Computed values

We ran r²SCAN+rVV10 on triclinic Cu3Pd(P2O7)2 (space group P1) and found that its volume is 11.3 A^3/atom.
We ran r2SCAN meta-GGA on orthorhombic CuGeO3 (space group Pmma) and found that its volume is 12.2 A^3/atom. In experiments on CuGeO3 (Pmma), the volume is 11.95 Å³/atom (diffraction).
When Sr3Lu2Fe2Nb2As2N6S (space group I4/mmm) is calculated with r2SCAN meta-GGA, the volume is 16.8 A^3/atom.
When monoclinic HgGaTeSeBr (space group Cm) is calculated with r²SCAN+rVV10, the volume is 30.5 A^3/atom.
When Sr2N (space group R-3m) is calculated with r²SCAN+rVV10, the volume is 29.3 A^3/atom.
We ran r2SCAN meta-GGA on CoRhIn2 (space group Fm-3m) and found that its volume is 16.1 A^3/atom.
We ran HSE06 hybrid DFT on orthorhombic Sr2ZnCoO4 (space group Pmc21) and found that its volume is 13.8 A^3/atom.
We ran r2SCAN meta-GGA on Ba3HfO5 (space group P4/nmm) and found that its volume is 17.9 A^3/atom.
When trigonal CoMnGaCrN4 (space group P3m1) is calculated with r2SCAN meta-GGA, the volume is 9.8 A^3/atom.
We ran r2SCAN meta-GGA on trigonal LiHoCdP2 (space group P-3m1) and found that its volume is 20.1 A^3/atom.
When orthorhombic WCoB (space group Pnma) is calculated with r2SCAN meta-GGA, the volume is 10.1 A^3/atom. When it is measured, the volume is 10.20 Å³/atom (diffraction).
We ran r2SCAN meta-GGA on Ni3Fe5AlCr3O15N (space group Cm) and found that its volume is 10.1 A^3/atom.
We ran r2SCAN meta-GGA on half-Heusler YAuSn and found that its volume is 25.0 A^3/atom. In the lab, YAuSn (P63mc) shows a volume of 22.87 Å³/atom (diffraction).
When HfNbNi2 (space group R3m) is calculated with r2SCAN meta-GGA, the volume is 14.7 A^3/atom.
We ran r2SCAN meta-GGA on cubic NbV4Ga3 (space group Im-3m) and found that its volume is 14.9 A^3/atom.
When orthorhombic Sr2MoOS3 (space group Pca21) is calculated with r2SCAN meta-GGA, the volume is 21.0 A^3/atom.